DFT (PBE) gives RhCu (Pmma) a Poisson's ratio (Voigt–Reuss–Hill average) of 0.353, a polycrystalline longitudinal sound velocity of 4.977 km s⁻¹, a transverse acoustic velocity vT in polycrystalline form of 2.372 km s⁻¹ and a Debye temperature from elastic constants of 335.4 K.
DFT (PBEsol) predicts that a two-dimensional (2D) nanosheet of Ga1 S1 Se1 Tl1 has a lowest zone-center optical phonon frequency (negative if imaginary) of 39.91 cm^-1.
PBE+U predicts that trigonal Al1 Cu2 In1 O4 (P-3m1) has a calculated lowest direct bandgap of 1.849 eV.
DFT (PBEsol) gives a two-dimensional (2D) nanosheet of S1 Se1 Sn1 (biaxial in-plane strain ε = +2.4%) an E_strained − E_unstrained of 11.43 meV/atom and a mean in-plane 2D stress (positive = tensile) of 1.839 N/m.
GFN1-xTB (tight binding) gives orthorhombic Al1 B7 N8 (Imm2) (remark: doubtful: it relaxed to a cell whose proportions differ from the given one's by over 8%) a V/N of 10.6 Å3/atom.
GFN1-xTB (tight binding) gives a two-dimensional (2D) nanosheet of C (carbon) (remark: without LO-TO splitting) a top zone-centre optical mode of 1504 cm^-1.
PET-OMat-S (machine-learned potential) gives Ti6BSi2 (P-62m) a V/N of 14.7 Å3/atom. When it is measured, the volume is 14.86 Å³/atom (diffraction).
HSE03 gives a two-dimensional (2D) nanosheet of Re2 S3 Se1 a calculated E_gap of 0.00 eV.
mBJ gives orthorhombic As2 B3 P1 (Imm2) (biaxially strained by +2.4% in the (100) plane, cell otherwise fixed) a calculated E_gap of 1.65 eV.
Tersoff (force field) predicts that GeSi3 (R3m) (+4.5% biaxial strain in the (0001) plane) has a V/N of 22.1 Å3/atom.
DFT (PBEsol) predicts that rhombohedral Ga1 In3 N7 Sc3 (R3m) (under biaxial strain of +0.75% in the (0001) plane) has a calculated lowest direct bandgap of 0.902 eV.
DFT (PBEsol) gives cubic RbCl (rubidium chloride) (Pm-3m) (ε_[110] = +1.2%, uniaxial) an E_strained − E_unstrained of 0.274 meV/atom and a uniaxial stress (tension positive) of 0.295 GPa.